Simulation summary

Calculations on CaLaTi2O6 in #225 (under 6 GPa) with DFT (r2SCAN) yield a D(E) averaged from about 0.2 eV below to about 0.2 eV above EF of 0.244 states/eV per atom. With PBE+D3(BJ), we obtain for ordered In0.5Ga0.5S0.25Se0.75 in #156 a volume per atom of 26.1 Å³ per atom. Calculations on CrMoN2 in #166 with DFT-PBE (remark: not the ground state) yield a D(E) averaged from about 0.2 eV below to about 0.2 eV above EF of 0.568 states/eV per atom, a spin polarization around the Fermi energy of 37.72 % and a maximum site-projected spin moment of 2.646 μB. Calculations on LiNbO2S in #9 with DFT-PBEsol yield a calculated band gap of 0.71 eV. Calculations on Ti3Co3GeSi2 in #174 with SevenNet-0 (machine-learned potential) yield a volume per atom of 13.2 Å³ per atom. With DFT (LDA), we obtain for Co5Ge2Si3 in C2/m a net spin moment of 0.14 μ_B/atom. Calculations on MgGeO2 in Amm2 with GLLB-SC yield a calculated minimum direct energy gap of 2.545 eV. Calculations on Si3Ge2Sn in #156 (under uniaxial strain of +0.5% in the [0001] direction) with CHGNet 0.3.0 (machine-learned potential) yield a volume per atom of 23.7 Å³ per atom. When SbSeBr (Pnma) is measured, the density is 5.57 g/cm³ (298 K, X-ray). When SbSeBr (Pnma) is measured, a = 8.321, b = 4.017, c = 10.23 Å (film, X-ray diffraction, on the paper's own axes). Calculations on SbSeBr in #62 with PBE+D3(BJ) yield a crystallographic density Dx of 5.514 g/cm^3, a mean NN distance of 2.763 Å, an a-axis lattice constant of 8.271 Å, a lattice constant b of 3.997 Å, a lattice parameter c of 10.23 Å and a ⟨dNN⟩ (Se site, 3-fold coordination) of 2.739 Å. With DFT-PBEsol, we obtain for ordered Si0.5Ge0.5 in #166 (-0.5% equibiaxial strain in (0001)) an energy relative to the unstrained structure of 0.677 meV/atom and a direction-averaged in-plane stress σip (positive for tension) of -0.988 GPa. Calculations on Al6NP3Sb2 in #156 (under 6 GPa) with PBE+D3(BJ) yield a calculated band gap of 0.00 eV. Calculations on cubic Li3Bi in Fm-3m with DFT-PBE yield a Voigt-Reuss-Hill Poisson ratio ν_VRH of 0.200. Calculations on LaYO3 in #11 with DFT-PBEsol yield a minimum optical phonon frequency ω_min at the Γ point (imaginary modes negative) of 91.79 cm-1, a ⟨ε∞⟩ of 4.714 and a mean long-wavelength refractive index of 2.171. Calculations on InGaPSb in P3m1 (-2% biaxial strain in the (0001) plane) with PET-MAD-S 1.6 (machine-learned potential) yield a volume per atom of 26.6 Å³ per atom. With PET-MAD-S 1.6+D3(BJ) (machine-learned potential), we obtain for ordered GaTe0.75Se0.25 in #187 a volume per atom of 28.7 Å³ per atom. With DFT-PBE, we obtain for SnSi4Ge5 in Imm2 (+1.5% shear strain between [001] and [100]) (remark: doubtful: the gap is so narrow that the bands may be inverted) a me* of 0.13 mₑ. Calculations on VSi in #38 with DFT (r2SCAN) yield a D(E) averaged from about 0.4 eV below to about 0.4 eV above EF of 0.538 states/eV per atom and a structural energy difference relative to the Cmmm form of -11.29 meV/atom. Calculations on LiMn2S4 in Fd-3m with DFT-PBE yield a maximum site-projected spin moment of 2.478 μB. With DFT-PBE, we obtain for AuAsS in Pnma an E_f of 0.03 eV per atom. With DFT-PBE, we obtain for V3RhB3 in Cmcm a net spin moment of 0.00 μ_B/atom. Calculations on Ag2Cl in #164 with revPBE+D3(BJ) yield an elastic-constant Debye temperature TD of 204.2 K. With DFT-PBE, we obtain for LiPbP in #131 a minimum optical phonon frequency ω_min at the Γ point (imaginary modes negative) of -104.1 cm-1. Calculations on Ge3Si3N8 in C2 (+1% biaxial strain in the (010) plane) with DFT-PBE yield a me* of 0.33 mₑ. Calculations on TiMo3Co8 in #115 (+1% equibiaxial strain in (001)) with DFT-PBEsol yield a lattice strain perpendicular to the (001) planes of -0.898 %.